{"formula": "TiS2", "case": "2D sheet", "xc": "HSE03", "calculated bandgap [eV]": 0.40}
{"formula": "KNi2In9", "sg": "P6/mmm", "case": "(11-20) plane strained biaxially by -1%", "xc": "DFT-PBEsol", "calculated bandgap [eV]": 0.00}
{"formula": "Al3InSb2As2", "sg": "Pmm2", "xc": "DFT-HSE06", "calculated bandgap [eV]": 1.15}
{"formula": "LaTaTe", "sg": "P4/nmm", "case": "P = 2 GPa", "xc": "DFT-PBE", "calculated bandgap [eV]": 0.00}
{"formula": "ordered GaSe0.5S0.5", "sg": "P63mc", "case": "(0001) plane strained biaxially by -0.5%", "xc": "HSE06@PBE", "calculated bandgap [eV]": 2.10}
{"formula": "GaBNAs", "sg": "P-6m2", "case": "using the AlBNAs cell parameters", "xc": "HSE06@PBE", "calculated bandgap [eV]": 1.04}
{"formula": "SnZnSe2", "sg": "P-6m2", "xc": "HSE06@PBE", "calculated bandgap [eV]": 1.36}
{"formula": "Y2PF3", "sg": "Cmmm", "case": "at 6 GPa", "xc": "DFT-r2SCAN", "calculated bandgap [eV]": 1.07}
{"formula": "RuGe", "sg": "P213", "case": "using the RuSi cell parameters", "xc": "DFT (LDA)", "calculated bandgap [eV]": 0.15, "experimental value": "unstrained RuGe (B20 cubic, P213): band gap = 0.15 eV (ceramic, electrical resistivity)"}
{"formula": "ordered Zr0.75Hf0.25O2", "sg": "Amm2", "xc": "DFT-PBEsol", "calculated bandgap [eV]": 4.08}
{"formula": "ordered SnS0.6Se1.4", "sg": "Cm", "xc": "PBE+D3(BJ)", "calculated bandgap [eV]": 0.51}
{"formula": "BaSr2Sn3O6", "sg": "C2", "case": "-3.6% biaxial (001) strain at constant perpendicular cell length", "xc": "SCAN", "calculated bandgap [eV]": 0.19}